With r2SCAN+rVV10, we obtain for Fe₂Co₂Al [R-3m, #166] a compression modulus of 180 GPa.
With r2SCAN, we obtain for La₂Pd₅Ga₃ [P-4m2, #115] an enthalpy of formation of -0.82 eV per atom.
With r2SCAN+rVV10, we obtain for K₂Ca₂Si₂O₇ [P-31m, #162] a V/N of 13.3 Å³/atom.
Calculations on NbW [Cmmm, #65] with r2SCAN yield a crystal density of 13.73 g/cc, a formation energy with respect to competing phases of 18 meV/atom, a cohesive energy Ec of 7.23 eV per atom and a Fermi-level density of states of 0.61 per eV per atom.
Calculations on Ta₁₈PtGe₁₁ [C2, #5] with r2SCAN yield an enthalpy of formation of -0.36 eV per atom.
Calculations on a (010)-oriented Zr₃AlC surface [Cmcm, #63] (slab: large) with BEEF-vdW, on RPBE's structures yield a N₂ adsorption energy (BEEF-vdW) of -2.45 eV.
Calculations on ZnBe2Te3 [Cc] with r2SCAN yield a mh* along the heaviest direction of 0.59 m_e, a separation ΔE between the top valence band and the next lower band at the hole band edge of 0.01 eV, a smallest energy separation to the next band among states near the valence band maximum of 0.00 eV and a magnitude of the exchange splitting of the valence band edge of 0.00 eV.
Calculations on clinopyroxene ZnSiO₃ [C2/c, #15] with r2SCAN yield a net magnetic moment μ of 0.00 Bohr magnetons per atom.
With r2SCAN, we obtain for PmCd2Sn [P4/mmm] (remark: 4f moments left out) a net magnetic moment μ of 0.00 Bohr magnetons per atom.
With r2SCAN+rVV10, we obtain for AuSnSb [P2₁3, #198] (NM calculation) a crystal density of 9.86 g/cc, a cohesive energy Ec of 3.47 eV per atom and a Fermi-level density of states of 0.305 per eV per atom.
Calculations on B2 CaCd [Pm-3m, #221] with r2SCAN yield a V/N of 27.8 Å³/atom.
Calculations on ErCoSi [Pnma, #62] with r2SCAN yield a crystal density of 8.68 g/cc, a formation energy with respect to competing phases of 26 meV/atom and a Fermi-level density of states of 0.65 per eV per atom.
With r2SCAN, we obtain for a (001)-oriented Ta₄GeB surface [P4/nbm, #125] a H₂O adsorption energy ΔE_ads in the molecular state from r2SCAN of -0.73 eV.
With HSE06, we obtain for Ba₃Hf₂O₇ [I4/mmm, #139] an electron complexity factor (HSE06) of 2, a me* (HSE06, lightest direction) of 0.42 m_e, a HSE06 conduction-band effective mass in the heavy-mass direction of 8.17 m_e, a smallest HSE06 direct gap between the first and second conduction bands near the band edge of 0.04 eV, an assured electron Fermi-surface complexity factor Nv*K* at the HSE06 level of 2 and an assured DOS mass md* for electrons from HSE06 of 0.99 m_e.
Calculations on RuAuBe₂ [P4/mmm, #123] with r2SCAN yield a net magnetic moment μ of 0.00 Bohr magnetons per atom.
Calculations on Tl₂Hg₃Te₄ [C2/c, #15] with HSE06 yield a calculated band gap of 1.31 eV. Measurements on it find an optical gap of 0.9 eV (at an unstated temperature).
Calculations on a (102)-oriented CuCd₂InSe₄ surface [I-42m, #121] with RPBE (remark: relaxed again to a volume 9% larger than its try's) yield an E_ads of CO (RPBE) of -0.43 eV, an E_ads of COOH (RPBE) of 0.52 eV and a DFT-RPBE adsorption energy of CO relative to that of COOH of -0.95 eV.
With r2SCAN, with faces that a learned potential relaxed and DFT didn't, we obtain for AgZn₂O(BO₃) [P2₁/c, #14] an energy of formation of a 5 nm nanocrystal based on surface slabs optimised with an ML potential instead of DFT of -1.512 eV per atom.
Calculations on SrBe₃O₄ [P-62c, #190] with HSE06 yield a calculated band gap of 5.72 eV.
With vdW-DF3-opt2, we obtain for AgAuS₂ [C2/m, #12] an enthalpy of formation of -0.08 eV per atom.
Calculations on Ti₁₆CoSi₃₁ [C2, #5] with r2SCAN yield a compression modulus of 147 GPa.
With r2SCAN, we obtain for Hf₂Ti₃N₅ [R-3m, #166] a shear elastic modulus of 181 GPa and an E of 446 GPa.
With r2SCANh, we obtain for Ca16MnSn15O48 [P-1] (remark: the magnetic order is undecided) a maximum magnetic moment on an individual atom of 2.64 μB and a magnetization of 0.04 T.
Calculations on Ba₈AgTa₇O₁₆N₈ [P4mm, #99] with r2SCAN yield a net magnetic moment μ of 0.10 Bohr magnetons per atom.